Relaxed structures from a DFT study of Rh on Zr's site in ZrSiO4 (I41/amd)

They can include metastable forms and reference structures, such as a clean host or a free molecule. Learned potentials proposed many of the starting structures, and made any amorphous part.

A periodic cell (O64RhSi16Zr15, charge +2, net moment 3 μB), relaxed in HSE06 with forces of up to 0.13 eV/Å left:
96
Lattice="6.6226 -6.6226 5.988 6.6226 6.6226 5.988 -6.6226 -6.6226 5.988" pbc="T T T"
O -1.213 -1.657 2.669
O 1.213 -1.661 2.669
Si 0 -1.66 3.747
Zr 3.312 1.646 3.752
O 3.384 -2.873 4.179
O 3.381 -0.446 4.18
O -0.001 -2.87 4.829
O 0.001 -0.449 4.83
Zr 0 -4.956 5.257
Si 3.424 -1.66 5.254
O -4.54 -4.97 5.673
O -2.101 -4.968 5.663
O 2.103 -4.961 5.665
O 4.543 -4.967 5.672
O 2.102 1.648 5.663
O 4.541 1.653 5.673
O 2.192 -1.662 6.328
O 4.673 -1.665 6.359
Si -3.316 -4.969 6.745
Si 3.319 -4.966 6.744
Zr 0.001 -1.659 6.709
Si 3.317 1.651 6.745
Zr 6.622 4.965 6.764
Rh 6.623 -1.665 7.082
O 6.625 0.315 7.149
O 0.002 -6.174 7.161
O 6.623 -6.105 7.153
O -0.008 -3.737 7.162
O 6.621 -3.638 7.154
O 6.623 2.786 7.154
O -3.315 -6.184 7.827
O 3.318 -6.181 7.826
O -3.319 -3.745 7.817
O 3.327 -3.744 7.817
O 3.32 0.426 7.816
O 3.316 2.865 7.827
Zr -3.316 -8.283 8.231
Zr 3.315 -8.281 8.231
Si 0.001 -4.958 8.235
Zr 3.245 -1.66 8.25
Si 6.623 1.588 8.249
Si 6.623 -4.912 8.253
O -1.215 -8.304 8.612
O 1.214 -8.264 8.613
O -1.202 -1.652 8.646
O 1.203 -1.665 8.646
O 5.448 -1.658 8.657
O 7.799 -1.661 8.657
O -1.207 -4.965 9.324
O 1.213 -4.948 9.32
O 5.408 -4.926 9.316
O 7.84 -4.926 9.314
O 5.406 1.604 9.312
O 7.837 1.604 9.315
Si -0.001 -8.289 9.659
Zr 3.312 -4.975 9.739
Si 0 -1.657 9.738
Zr 3.31 1.657 9.739
Zr 9.934 1.657 9.739
Si 6.623 -1.66 9.815
O 3.317 -2.869 10.147
O 9.936 -2.868 10.144
O 3.311 -0.451 10.144
O 9.929 -0.45 10.146
O 3.243 -9.495 10.168
O 3.237 -7.068 10.167
O 0.039 -9.511 10.71
O -0.05 -7.041 10.689
O -0.007 -2.863 10.825
O 6.623 -2.883 10.829
O 0.007 -0.451 10.825
O 6.622 -0.437 10.829
Zr 0.002 -11.636 11.215
Si 3.199 -8.282 11.242
Zr 6.624 -4.987 11.247
Zr -0.001 -4.918 11.217
Si 3.302 -1.659 11.234
Si 9.943 -1.66 11.235
O 2.079 -4.975 11.66
O 4.52 -4.981 11.653
O 1.948 -8.275 12.346
O 4.43 -8.279 12.316
O 2.081 -1.662 12.306
O 4.523 -1.654 12.301
O 8.723 -1.664 12.3
O 11.165 -1.656 12.307
Si 3.303 -4.976 12.733
Zr 6.623 -1.66 12.733
O 6.622 -3.768 13.149
O 6.631 -6.204 13.151
O 3.296 -6.198 13.806
O 3.304 -3.76 13.814
Zr 3.378 -8.281 14.239
Si 6.623 -4.983 14.223
O 5.411 -4.989 15.308
O 7.832 -4.978 15.312

A periodic cell (O64RhSi16Zr15, charge -3, net moment 2 μB), relaxed in HSE06 with forces of up to 0.12 eV/Å left:
96
Lattice="6.6226 -6.6226 5.988 6.6226 6.6226 5.988 -6.6226 -6.6226 5.988" pbc="T T T"
O -1.231 -1.65 2.697
O 1.231 -1.65 2.697
Zr 3.32 1.675 3.749
Si 0 -1.649 3.751
O 3.315 -2.866 4.158
O 3.314 -0.433 4.157
O 0 -2.881 4.802
O 0 -0.417 4.802
Zr 0 -4.965 5.248
Si 3.274 -1.649 5.247
O -4.516 -4.968 5.657
O -2.093 -4.954 5.678
O 2.094 -4.953 5.678
O 4.516 -4.968 5.657
O 2.094 1.653 5.678
O 4.517 1.667 5.657
O 2.007 -1.649 6.255
Rh 6.623 -1.636 6.347
O 4.399 -1.648 6.376
Si -3.315 -4.958 6.743
Si 3.316 -4.958 6.743
Si 3.316 1.658 6.743
Zr 6.623 4.974 6.738
Zr 0 -1.65 6.752
O 6.623 -3.866 7.115
O 0 -3.747 7.14
O 6.623 0.57 7.117
O 6.623 -6.266 7.236
O 0 -6.169 7.181
O 6.623 2.968 7.236
O -3.318 -6.18 7.81
O 3.319 -6.18 7.81
O -3.312 -3.758 7.828
O 3.313 -3.758 7.828
O 3.313 0.458 7.828
O 3.319 2.88 7.81
Zr -3.308 -8.273 8.236
Zr 3.309 -8.273 8.237
Si 6.623 -4.989 8.24
Si 0 -4.94 8.243
Zr 3.391 -1.65 8.226
Si 6.623 1.693 8.241
O -1.225 -8.274 8.609
O 1.225 -8.274 8.609
O -1.221 -1.65 8.66
O 1.221 -1.65 8.66
O 5.282 -1.651 8.896
O 7.964 -1.651 8.897
O 5.406 -4.964 9.331
O 7.839 -4.964 9.331
O -1.241 -4.881 9.276
O 1.242 -4.881 9.277
O 5.407 1.667 9.332
O 7.839 1.667 9.332
Si 0 -8.274 9.705
Zr 3.302 -4.948 9.738
Si 0 -1.65 9.735
Si 6.623 -1.65 9.748
Zr 3.303 1.649 9.737
Zr 9.943 1.649 9.736
O 3.309 -9.489 10.146
O 3.309 -7.055 10.145
O 3.257 -2.887 10.194
O 9.989 -2.887 10.194
O 3.258 -0.412 10.193
O 9.988 -0.412 10.194
O 0 -9.675 10.493
O 0 -6.87 10.489
O 0 -2.866 10.819
O 0 -0.434 10.819
O 6.623 -2.872 10.859
O 6.623 -0.427 10.858
Si 3.35 -8.272 11.235
Zr 6.623 -4.955 11.234
Si 3.299 -1.65 11.231
Si 9.947 -1.65 11.231
Zr 0 -11.542 11.258
Zr 0.001 -5.002 11.257
O 2.106 -4.956 11.645
O 4.53 -4.969 11.666
O 4.616 -8.272 12.243
O 2.098 -1.649 12.328
O 4.521 -1.649 12.297
O 8.725 -1.649 12.297
O 11.147 -1.649 12.328
O 2.225 -8.271 12.364
Si 3.307 -4.964 12.731
Zr 6.623 -1.65 12.721
O 6.623 -6.175 13.128
O 6.623 -3.754 13.169
O 3.31 -6.164 13.816
O 3.304 -3.742 13.798
Zr 3.232 -8.273 14.215
Si 6.623 -4.982 14.232
O 5.381 -5.041 15.265
O 7.865 -5.041 15.265

A periodic cell (O64RhSi16Zr15, charge +2, net moment 3 μB), relaxed in DD-RSH-CAM with forces of up to 0.18 eV/Å left:
96
Lattice="6.6226 -6.6226 5.988 6.6226 6.6226 5.988 -6.6226 -6.6226 5.988" pbc="T T T"
O -1.2 -1.659 2.666
O 1.195 -1.658 2.664
Si -0.002 -1.661 3.753
Zr 3.305 1.643 3.754
O 3.358 -2.867 4.155
O 3.346 -0.456 4.165
O 0.001 -2.864 4.828
O -0.001 -0.457 4.829
Si 3.401 -1.666 5.246
Zr 0.003 -4.95 5.267
O -4.541 -4.967 5.674
O -2.111 -4.972 5.664
O 2.117 -4.964 5.662
O 4.547 -4.957 5.675
O 2.112 1.652 5.665
O 4.542 1.654 5.674
O 2.169 -1.663 6.318
O 4.645 -1.686 6.295
Si -3.32 -4.967 6.743
Si 3.324 -4.964 6.742
Zr 0.002 -1.661 6.716
Si 3.323 1.649 6.743
Zr 6.62 4.967 6.778
O 0.028 -6.182 7.176
O 6.622 -6.098 7.168
O -0.01 -3.754 7.163
O 6.627 -3.624 7.199
Rh 6.632 -1.661 7.227
O 6.626 0.304 7.195
O 6.624 2.78 7.17
O -3.328 -6.177 7.821
O 3.325 -6.177 7.816
O -3.314 -3.758 7.822
O 3.331 -3.755 7.818
O 3.319 0.438 7.819
O 3.326 2.857 7.823
Zr -3.346 -8.282 8.229
Zr 3.341 -8.285 8.232
Si 0.023 -4.964 8.236
Zr 3.259 -1.663 8.215
Si 6.625 -4.894 8.26
Si 6.623 1.573 8.259
O -1.236 -8.251 8.607
O 1.224 -8.323 8.619
O -1.199 -1.662 8.645
O 1.202 -1.659 8.646
O 5.426 -1.662 8.712
O 7.822 -1.658 8.719
O -1.175 -5.014 9.338
O 1.219 -4.917 9.319
O 5.418 -4.931 9.327
O 7.832 -4.932 9.328
O 5.416 1.61 9.326
O 7.829 1.609 9.328
Si -0.011 -8.273 9.583
Zr 3.314 -4.972 9.734
Si 0.001 -1.656 9.721
Zr 3.32 1.659 9.74
Zr 9.932 1.653 9.733
Si 6.621 -1.66 9.837
O 3.258 -7.077 10.146
O 3.298 -2.86 10.144
O 9.954 -2.867 10.146
O 3.29 -0.452 10.144
O 9.948 -0.459 10.146
O 3.273 -9.487 10.156
O 0.09 -9.547 10.627
O -0.118 -6.977 10.594
O -0.006 -2.844 10.82
O 0.004 -0.468 10.82
O 6.622 -2.877 10.852
O 6.619 -0.444 10.853
Zr -0.007 -11.718 11.23
Si 3.223 -8.278 11.238
Zr 0.01 -4.842 11.233
Si 3.294 -1.657 11.225
Si 9.948 -1.663 11.228
Zr 6.621 -4.994 11.256
O 2.078 -4.983 11.663
O 4.508 -4.98 11.65
O 1.986 -8.261 12.297
O 4.459 -8.278 12.306
O 2.078 -1.659 12.304
O 4.506 -1.657 12.295
O 8.736 -1.663 12.299
O 11.164 -1.659 12.307
Si 3.301 -4.98 12.73
Zr 6.62 -1.662 12.706
O 6.635 -6.191 13.152
O 6.6 -3.765 13.161
O 3.297 -6.186 13.808
O 3.297 -3.766 13.802
Zr 3.366 -8.279 14.205
Si 6.607 -4.98 14.225
O 5.41 -5.014 15.31
O 7.803 -4.936 15.327

A periodic cell (O64RhSi16Zr15, charge -3), relaxed in DD-RSH-CAM with forces of up to 0.16 eV/Å left:
96
Lattice="6.6226 -6.6226 5.988 6.6226 6.6226 5.988 -6.6226 -6.6226 5.988" pbc="T T T"
O -1.227 -1.654 2.706
O 1.228 -1.654 2.706
Zr 3.323 1.675 3.749
Si 0 -1.65 3.751
O 3.343 -2.856 4.17
O 3.344 -0.443 4.171
O 0 -2.862 4.817
O 0 -0.433 4.812
Zr 0.001 -4.968 5.249
Si 3.336 -1.65 5.266
O -4.51 -4.969 5.652
O -2.103 -4.954 5.675
O 2.104 -4.954 5.675
O 4.511 -4.969 5.652
O 2.103 1.653 5.676
O 4.509 1.676 5.653
O 2.076 -1.649 6.279
O 4.484 -1.653 6.385
Rh 6.623 -1.644 6.535
Si -3.319 -4.959 6.74
Si 3.32 -4.959 6.741
Zr 0.001 -1.649 6.747
Si 3.319 1.66 6.741
Zr 6.623 4.972 6.731
O 6.623 -3.9 7.078
O 0 -3.748 7.134
O 6.623 0.598 7.086
O 6.623 -6.277 7.24
O 0 -6.15 7.178
O 6.623 2.972 7.23
O -3.321 -6.171 7.811
O 3.321 -6.171 7.811
O -3.327 -3.763 7.822
O 3.327 -3.763 7.822
O 3.33 0.463 7.822
O 3.316 2.872 7.812
Zr -3.301 -8.272 8.238
Zr 3.301 -8.272 8.237
Si 6.623 -4.999 8.225
Si 0.001 -4.932 8.239
Zr 3.398 -1.651 8.235
Si 6.623 1.7 8.227
O -1.217 -8.27 8.585
O 1.217 -8.27 8.586
O -1.21 -1.649 8.648
O 1.211 -1.649 8.648
O 5.27 -1.649 8.953
O 7.975 -1.65 8.954
O 5.418 -4.962 9.324
O 7.828 -4.962 9.323
O -1.239 -4.871 9.265
O 1.239 -4.871 9.266
O 5.417 1.668 9.325
O 7.829 1.668 9.325
Si 0 -8.271 9.692
Zr 3.3 -4.947 9.735
Si 0 -1.648 9.727
Zr 3.299 1.649 9.734
Zr 9.947 1.649 9.735
Si 6.623 -1.649 9.772
O 3.28 -9.478 10.158
O 3.279 -7.065 10.16
O 3.248 -2.878 10.189
O 9.998 -2.879 10.189
O 3.248 -0.419 10.19
O 9.998 -0.419 10.19
O 0 -9.681 10.436
O 0 -6.864 10.438
O 0 -2.857 10.808
O 0 -0.442 10.81
O 6.622 -2.867 10.875
O 6.623 -0.429 10.873
Zr 0 -11.532 11.228
Zr 0 -5.011 11.238
Zr 6.623 -4.951 11.235
Si 3.292 -1.649 11.229
Si 9.954 -1.649 11.228
Si 3.287 -8.273 11.254
O 2.114 -4.947 11.64
O 4.52 -4.969 11.664
O 4.547 -8.272 12.268
O 2.104 -1.65 12.329
O 4.508 -1.65 12.29
O 8.738 -1.65 12.29
O 11.141 -1.65 12.328
O 2.14 -8.276 12.373
Si 3.304 -4.963 12.729
Zr 6.623 -1.648 12.723
O 6.623 -6.176 13.119
O 6.623 -3.771 13.167
O 3.293 -6.159 13.81
O 3.307 -3.751 13.8
Zr 3.225 -8.273 14.225
Si 6.623 -4.993 14.226
O 5.384 -5.054 15.252
O 7.862 -5.054 15.253

A periodic cell (O64RhSi16Zr15, charge -3, net moment 2 μB), relaxed in DD-RSH-CAM with forces of up to 0.16 eV/Å left:
96
Lattice="6.6226 -6.6226 5.988 6.6226 6.6226 5.988 -6.6226 -6.6226 5.988" pbc="T T T"
O -1.222 -1.651 2.698
O 1.222 -1.651 2.697
Zr 3.323 1.675 3.748
Si 0 -1.65 3.752
O 3.306 -2.86 4.153
O 3.305 -0.439 4.152
O 0 -2.872 4.804
O 0 -0.426 4.803
Si 3.254 -1.649 5.238
Zr 0 -4.962 5.25
O -4.508 -4.966 5.656
O -2.101 -4.955 5.679
O 2.101 -4.955 5.679
O 4.509 -4.966 5.656
O 2.102 1.654 5.678
O 4.51 1.665 5.657
O 2 -1.65 6.25
O 4.367 -1.648 6.368
Rh 6.623 -1.624 6.402
Si -3.316 -4.958 6.743
Si 3.316 -4.958 6.743
Si 3.316 1.659 6.743
Zr 6.623 4.974 6.732
Zr 0.001 -1.65 6.757
O 6.623 -3.906 7.12
O 0 -3.757 7.144
O 6.623 0.611 7.123
O 6.623 -6.28 7.241
O 0 -6.161 7.179
O 6.623 2.98 7.238
O -3.319 -6.173 7.808
O 3.319 -6.173 7.808
O -3.315 -3.765 7.828
O 3.315 -3.765 7.827
O 3.315 0.466 7.828
O 3.319 2.873 7.808
Zr -3.313 -8.273 8.232
Zr 3.313 -8.273 8.231
Si 6.623 -5.015 8.246
Si 0 -4.944 8.244
Zr 3.394 -1.649 8.224
Si 6.623 1.72 8.248
O -1.22 -8.274 8.596
O 1.221 -8.274 8.596
O -1.212 -1.65 8.661
O 1.213 -1.65 8.661
O 5.284 -1.652 8.911
O 7.962 -1.652 8.911
O 5.413 -4.972 9.334
O 7.833 -4.972 9.334
O -1.233 -4.894 9.277
O 1.234 -4.894 9.278
O 5.413 1.677 9.335
O 7.833 1.677 9.335
Si 0 -8.275 9.682
Zr 3.3 -4.948 9.736
Si 0 -1.651 9.735
Zr 3.301 1.649 9.735
Zr 9.945 1.649 9.736
Si 6.623 -1.65 9.757
O 3.318 -9.483 10.141
O 3.318 -7.062 10.14
O 3.261 -2.881 10.193
O 9.985 -2.881 10.193
O 3.262 -0.419 10.193
O 9.984 -0.419 10.193
O 0 -9.646 10.503
O 0 -6.901 10.498
O 0 -2.863 10.814
O 0 -0.438 10.814
O 6.623 -2.866 10.863
O 6.623 -0.434 10.863
Si 3.369 -8.272 11.226
Zr 6.623 -4.96 11.238
Si 3.297 -1.65 11.229
Si 9.949 -1.65 11.23
Zr 0 -11.53 11.259
Zr 0 -5.014 11.255
O 2.114 -4.957 11.645
O 4.522 -4.969 11.666
O 4.624 -8.272 12.238
O 2.105 -1.649 12.325
O 4.512 -1.649 12.292
O 8.733 -1.649 12.292
O 11.141 -1.649 12.325
O 2.256 -8.27 12.356
Si 3.307 -4.964 12.73
Zr 6.623 -1.651 12.719
O 6.623 -6.166 13.131
O 6.623 -3.762 13.166
O 3.308 -6.157 13.816
O 3.304 -3.749 13.796
Zr 3.229 -8.272 14.212
Si 6.623 -4.978 14.231
O 5.39 -5.029 15.266
O 7.856 -5.029 15.266
